Formula & Symmetry & Case & Theory & Remark & Result & measured \\
\hline
orthorhombic Ga₈PAs₇ & No. 42 & - & DFT-LDA & - & theoretical widest band gap in the vicinity of the Fermi level 0.444 eV; theoretical electronic gap between occupied and empty levels 0.444 eV & - \\
rhombohedral silver fulminate (AgNCO) & - & Se(O) center, 1 in 6 & HSE & - & theoretical widest band gap in the vicinity of the Fermi level 3.162 eV; theoretical electronic gap between occupied and empty levels 3.162 eV & - \\
triclinic AgCu₃In₄Te₈ & No. 1 & Pb(Cu) center (site 1 of 3), 1 in 6 & HSE & - & theoretical widest band gap in the vicinity of the Fermi level 0.925 eV; theoretical electronic gap between occupied and empty levels 0.000 eV & - \\
open-framework Si (Si24) & No. 63 & Li(Si) center (site 2 of 3), 1 in 36 & MS0 & - & theoretical widest band gap in the vicinity of the Fermi level 0.215 eV; theoretical electronic gap between occupied and empty levels 0.000 eV & undoped Si (Cmcm): band gap 1.29 eV (powder, optical absorption edge) \\
tetragonal MnGa₂O₄ & No. 82 & - & GGA-PBEsol & - & theoretical widest band gap in the vicinity of the Fermi level 0.272 eV; theoretical electronic gap between occupied and empty levels 0.272 eV & - \\
KN2O2SF5 & P21/m & - & HSE06+D3 & - & theoretical widest band gap in the vicinity of the Fermi level 5.591 eV; theoretical electronic gap between occupied and empty levels 5.591 eV & - \\
HfGeN2O & Cm & C substituting for N (next to 2 Ge and 1 Hf), 1 in 14 & HSE & - & theoretical widest band gap in the vicinity of the Fermi level 2.774 eV; theoretical electronic gap between occupied and empty levels 2.774 eV; M_tot per cell 1 Bohr magnetons & - \\
RbCrCl3 & C2/c & - & r²SCAN & not the ground state & theoretical widest band gap in the vicinity of the Fermi level 1.080 eV; theoretical electronic gap between occupied and empty levels 1.080 eV & - \\
Ag2BiAlS4 & Pmn21 & - & HSE & - & theoretical widest band gap in the vicinity of the Fermi level 2.035 eV; theoretical electronic gap between occupied and empty levels 2.035 eV & - \\
tetragonal Sr₂CoGe₂O₇ & No. 113 & Cu(Co) center, 1 in 4 & DD-r2SCANH & doubtful & theoretical widest band gap in the vicinity of the Fermi level 2.847 eV & - \\
cubic Ti₆Ga₂O & No. 225 & - & HSEsol & - & theoretical widest band gap in the vicinity of the Fermi level 0.315 eV; theoretical electronic gap between occupied and empty levels 0.315 eV & - \\
monoclinic Cd₄ZnSe₂Te₃ & No. 5 & Sb(Te) center (site 3 of 3), 1 in 9 & r2SCAN+D3(BJ) & doubtful: the moment doesn't fit the electron count, so bands are partly filled on this k-mesh & theoretical widest band gap in the vicinity of the Fermi level 0.539 eV; theoretical electronic gap between occupied and empty levels 0.000 eV & - \\
orthorhombic Na₂GaI₃ & No. 71 & Br(I) center (site 2 of 2), 1 in 27 & HSE & - & theoretical widest band gap in the vicinity of the Fermi level 3.276 eV; theoretical electronic gap between occupied and empty levels 3.276 eV & - \\
TiIrCoSi & F-43m & Ge substituting for Si, 1 in 8 & r2SCANh & not the ground state & theoretical widest band gap in the vicinity of the Fermi level 0.904 eV; theoretical electronic gap between occupied and empty levels 0.904 eV; M_tot per cell 16 Bohr magnetons; largest local spin magnetic moment μ_spin 1.760 Bohr magnetons & - \\
monoclinic Rb₂Li₂ThO₄ & No. 12 & Ta(Th) center, 16.7% Ta & HSE & - & theoretical widest band gap in the vicinity of the Fermi level 5.058 eV; theoretical electronic gap between occupied and empty levels 0.000 eV & - \\
AcCuTeO6 & P312 & neutral Ac interstitial, 27-atom cell & HSE & doubtful: two programs disagree under PBEsol & theoretical widest band gap in the vicinity of the Fermi level 3.725 eV; theoretical electronic gap between occupied and empty levels 3.725 eV; M_tot per cell 3 Bohr magnetons & - \\